Simulation summary

intermetallic TaRhCo2 (P4/mmm) by DFT (PBE) -> volume 13.0 Å³ per atom
yttrium palladium silicide (YPd2Si2) (I4/mmm) by DFT (PBE) -> volume 17.2 Å³ per atom
magnesium zinc oxide (MgZnO2) (I4_1/amd) by r2SCAN meta-GGA -> volume 9.5 Å³ per atom
InGa2PSb2 (I-4m2) by DFT (PBEsol) -> volume 27.4 Å³ per atom
indium aluminum nitride (InAlN2) (P3m1), (0001)-plane biaxial strain: -1.6% by SevenNet-l3i5 (machine-learned potential) -> volume 13.0 Å³ per atom
intermetallic AlIn (P4/mmm) by rSCAN -> volume 21.5 Å³ per atom
intermetallic YGa6 (Pm-3m) by DFT-LDA -> volume 27.8 Å³ per atom [experimental value: YGa6 (P4/nbm): volume 19.07 Å³/atom (diffraction)]
CN2NbW2 (P-6m2) by DFT (PBE) -> volume 10.6 Å³ per atom
yttrium gallium nitride (YGaN2) (P-4m2), (001)-plane biaxial strain: -2% by r2SCAN meta-GGA -> volume 14.5 Å³ per atom
intermetallic AuAg2Pd (P-6m2) by PET-OMat-S (machine-learned potential) -> volume 17.2 Å³ per atom
Sr (Fm-3m) by DFT (PBEsol) -> volume 51.9 Å³ per atom [experimental value: volume 56.32 Å³/atom (diffraction)]
AuI (F-43m) by PET-OMAD-S+D3(BJ) (machine-learned potential) -> volume 31.2 Å³ per atom [experimental value: AuI (P42/ncm): volume 32.48 Å³/atom (diffraction)]
SiSn (P-6m2), +2.25% biaxial strain in the (0001) plane by MS2 -> volume 28.0 Å³ per atom
cadmium telluride (CdTe) by PET-OMAD-S (machine-learned potential) -> volume 34.3 Å³ per atom [experimental value: volume 34.01 Å³/atom (diffraction)]
rocksalt lithium iodide, (001)-plane biaxial strain: -0.75% by DFT (PBEsol) -> volume 25.4 Å³ per atom [experimental value: unstrained LiI (Fm-3m): volume 27.00 Å³/atom (diffraction)]
beta-silicon carbide by DFT (PBE) -> volume 10.5 Å³ per atom [experimental value: volume 10.35 Å³/atom (diffraction)]